{"compound": "Ag2 Ca1 Se2", "space_group": "P-3m1, trigonal", "method": "DFT (PBEsol)", "enthalpy of formation [eV/atom]": -0.83}
{"compound": "BaCaAuAs", "space_group": "F-43m", "method": "SevenNet-l3i5 (machine-learned potential)", "enthalpy of formation [eV/atom]": -0.93}
{"compound": "hexagonal gallium(III) sulfide", "system": "-2% biaxial strain in the (0001) plane", "experiment": "unstrained Ga2S3 (Cc): highest zone-centre phonon 407 cm⁻¹ (powder, Raman scattering)", "method": "DFT (r2SCAN)", "remark": "without LO-TO splitting", "highest optical phonon frequency at Γ [cm⁻¹]": 411}
{"compound": "Cr1 Si8 W3", "space_group": "C222, orthorhombic", "method": "DFT (PBEsol)", "DOS within ~0.4 eV of EF [states/eV per atom]": 0.316, "maximum zone-centre vibrational frequency of the computational cell [cm⁻¹]": 451.7}
{"compound": "Al2 Ga1 N3", "space_group": "I-4m2, tetragonal", "system": "-3% biaxial strain in the (001) plane", "method": "DFT-LDA", "volume per atom [Å³/atom]": 10.2}
{"compound": "Ga1 Ta8", "space_group": "I4/mmm, tetragonal", "method": "PET-OMat-S (machine-learned potential)", "lowest zone-center optical phonon frequency (negative if imaginary) [cm⁻¹]": 59.86}
{"compound": "Ge1 O8 Sn1 Zr2", "space_group": "Cmmm, orthorhombic", "method": "DFT (r2SCAN)", "polycrystalline transverse sound velocity [km/s]": 4.279, "θD^el [K]": 623.7}
{"compound": "Ca1 Ga4 Zn2", "space_group": "I4/mmm, tetragonal", "method": "PET-MAD-S 1.6 (machine-learned potential)", "volume per atom [Å³/atom]": 18.4}
{"compound": "Ga1 Ta1 Y1", "space_group": "P4/nmm, tetragonal", "method": "SevenNet-l3i5 (machine-learned potential)", "volume per atom [Å³/atom]": 21.6}
{"compound": "LaCo2PtAl2", "space_group": "Cccm", "method": "DFT (PBEsol)", "polycrystalline transverse sound velocity [km/s]": 2.961, "θD^el [K]": 389.7}
{"compound": "Bi1 Se4 Tl3", "space_group": "I4/mmm, tetragonal", "method": "hybrid DFT (HSE06)", "DOS within ~0.2 eV of EF [states/eV per atom]": 0.393}
{"compound": "Al4 P3 Sb1", "space_group": "P21, monoclinic", "method": "DFT (PBEsol)", "enthalpy of formation [eV/atom]": -0.30}
{"compound": "H1 N1 Sr1", "space_group": "I4mm, tetragonal", "method": "DFT (PBEsol)", "CBM effective mass [m_e]": 0.29}
{"compound": "Si1 Ti1 Zn2", "space_group": "P4/mmm, tetragonal", "method": "DFT (r2SCAN)", "electrical resistivity at 300 K [micro-ohm cm]": 8.2}
{"compound": "YIr2GeP", "space_group": "I4mm", "method": "DFT (PBEsol)", "enthalpy of formation [eV/atom]": -0.89}
{"compound": "VIr2Rh", "space_group": "P4/mmm", "system": "+1% biaxial strain in the (110) plane", "method": "PET-OMAD-S (machine-learned potential)", "remark": "without LO-TO splitting", "highest optical phonon frequency at Γ [cm⁻¹]": 215}
{"compound": "Ca1 Mg1 Te2", "space_group": "Cmcm, orthorhombic", "method": "PET-OMAD-S+D3(BJ) (machine-learned potential)", "lowest zone-center optical phonon frequency (negative if imaginary) [cm⁻¹]": 38.65}
{"compound": "Al2 As1 Sb1", "space_group": "P-4m2, tetragonal", "system": "+1.2% biaxial strain in the (001) plane", "method": "r2SCANh", "theoretical direct band gap [eV]": 1.500, "strain energy Es [meV per atom]": 2.290, "half-trace of the in-plane stress tensor (compression negative) [GPa]": 1.218}
{"compound": "As1 Ba2 P3 Sb2 Sr1", "space_group": "Cm, monoclinic", "method": "DFT (r2SCAN)", "DOS within ~0.2 eV of EF [states/eV per atom]": 0.134}
{"compound": "K4Na2Li2TeSe3", "space_group": "Fmm2", "method": "optB88-vdW", "mixing energy relative to K2NaLiTe2 and K2NaLiSe2 in the P-4m2 structure [meV per atom]": 8.988}
{"compound": "Nb4Mo3Pt", "space_group": "Pmmm", "system": "+4.5% biaxial strain in the (001) plane", "method": "HSEsol", "DOS within ~0.2 eV of EF [states/eV per atom]": 0.528, "strain energy Es [meV per atom]": 69.77, "half-trace of the in-plane stress tensor (compression negative) [GPa]": 13.97}
{"compound": "HfZr2C2", "space_group": "R-3m", "system": "on the lattice of HfTi2C2", "method": "DFT (PBEsol)", "theoretical electronic band gap [eV]": 0.00}
{"compound": "Cl6 Li2 Rb1 Y1", "space_group": "R-3, rhombohedral", "system": "+5.4% shear strain between [0001] and [1-100]", "method": "TPSSh", "theoretical electronic band gap [eV]": 6.35}
{"compound": "Al1 As3 N3 Sb1", "space_group": "Cm, monoclinic", "method": "hybrid DFT (HSE06)", "lowest zone-center optical phonon frequency (negative if imaginary) [cm⁻¹]": -209.5}